PBE run on AlN₂Sc (No. 123), (110) surface, 6.5 Å film finished: surface energy = 1.01 J/m^2
r2SCAN run on Br₄K₂Pd (No. 123) finished: computed largest E_g near the Fermi energy = 1.980 eV, computed energy gap between occupied and unoccupied states = 1.426 eV [expt.: optical gap = 1.82 eV (single crystal, 8 K, optical absorption)]
PBEsol run on AlF₄Li (No. 215), (110) surface, 8.8 Å film finished: CBM depth below vacuum = 3.05 eV
HSEsol run on HfO₁₂Pb₄Sn₂Ti (No. 107) finished: computed electronic band gap = 3.35 eV